First-principles data

1. trigonal CsKNaP in P-3m1: PBEsol (remark: doubtful: it relaxed to a cell whose proportions differ from the given one's by over 8%) volume 33.9 Å^3/atom
2. PbSe2O6 in P21/c: r2SCAN volume 16.2 Å^3/atom
3. triclinic ZnCdSi2P3As in P1: HSE06 volume 20.8 Å^3/atom
4. trigonal KLiBe2As2 in P-3m1: r2SCAN volume 18.8 Å^3/atom
5. hexagonal YAuSi in P63mc: BEEF-vdW volume 20.8 Å^3/atom; vs measured: volume = 20.03 Å³/atom (diffraction)
6. Sr2CaO3 in P-3m1: SCAN volume 16.0 Å^3/atom
7. orthorhombic Sr2IrRhN2 in Pmmm: r2SCAN volume 18.5 Å^3/atom
8. ThCr2Si2-type SrCo2Si2: SevenNet-l3i5 (machine-learned potential) volume 16.7 Å^3/atom
9. Ge4Sn in C2/m: r2SCAN volume 25.1 Å^3/atom
10. Ti2Rh2AsP in P-4m2: PET-OMAD-S (machine-learned potential) volume 15.9 Å^3/atom
11. orthorhombic InAl3Sb4 in Pmm2, +1.6% uniaxial strain along [100]: PBEsol+D3 volume 30.5 Å^3/atom
12. alpha-quartz SiO2 in P3221: r2SCAN+D4 volume 12.4 Å^3/atom; vs measured: volume = 12.55 Å³/atom (diffraction)
13. orthorhombic Sr2Cu2Ag in Immm: PBEsol volume 23.1 Å^3/atom
14. B3 MgTe, +1.6% biaxial strain in the (001) plane: r2SCAN volume 34.0 Å^3/atom; vs measured: unstrained MgTe (P63mc): volume = 32.42 Å³/atom (diffraction)
15. cubic TaRu3B in Pm-3m: r2SCAN+rVV10 volume 13.2 Å^3/atom
16. rhombohedral Hg2Zn3Se4Te in R3m, at 8 GPa: r2SCAN+D3(BJ) volume 23.4 Å^3/atom
17. Ti2Co3NiAl6 in I4mm: PET-OMAD-S (machine-learned potential) volume 12.8 Å^3/atom
18. LiO in P42/mmc: r2SCAN volume 10.3 Å^3/atom; vs measured: LiO (P63/mmc): volume = 8.37 Å³/atom (diffraction)
19. monoclinic Cu10AgAu in C2/m: HSE06 volume 13.0 Å^3/atom
20. trigonal Hf3SSe4Te in P3m1, -1% uniaxial strain along [11-20]: rVV10 volume 26.0 Å^3/atom
21. GaAlN2 in P3m1: LDA volume 10.9 Å^3/atom
22. BaLaCuS2Se in Cmcm: PET-MAD-S 1.6 (machine-learned potential) volume 26.7 Å^3/atom
23. paramontroseite VO2, +1.2% biaxial strain in the (010) plane: HSE12s volume 10.8 Å^3/atom; vs measured: unstrained VO2 (Pnma): volume = 11.21 Å³/atom (diffraction)
24. RbLi2SbBr6 in R-3, -1.6% biaxial strain in the (0001) plane: HSE06 volume 34.2 Å^3/atom
25. orthorhombic InAl2Ga2As5 in Imm2: PBEsol volume 23.7 Å^3/atom
26. hexagonal TaAuCu in P-6m2: HSE06 volume 15.4 Å^3/atom
27. monoclinic RbNaMgO2 in C2/c: MACE-MPA-0 (machine-learned potential) volume 16.5 Å^3/atom
28. Ta3Nb3As3Sb2P in C2, -1.5% biaxial strain in the (001) plane: r2SCAN volume 18.0 Å^3/atom
29. orthorhombic LiAgTe in Cmme: r2SCAN volume 27.0 Å^3/atom
30. rhombohedral Cd2Hg3SSe4 in R3m: Stillinger-Weber (force field) volume 27.4 Å^3/atom
31. cubic ZnTe in F-43m, at 4 GPa: AFQMC volume 26.7 Å^3/atom; vs measured: ZnTe (F-43m) at ambient pressure: volume = 28.22 Å³/atom (diffraction)
32. Cu2ZnPbSe4 in I-4, at 2 GPa: PET-OMat-S (machine-learned potential) volume 23.8 Å^3/atom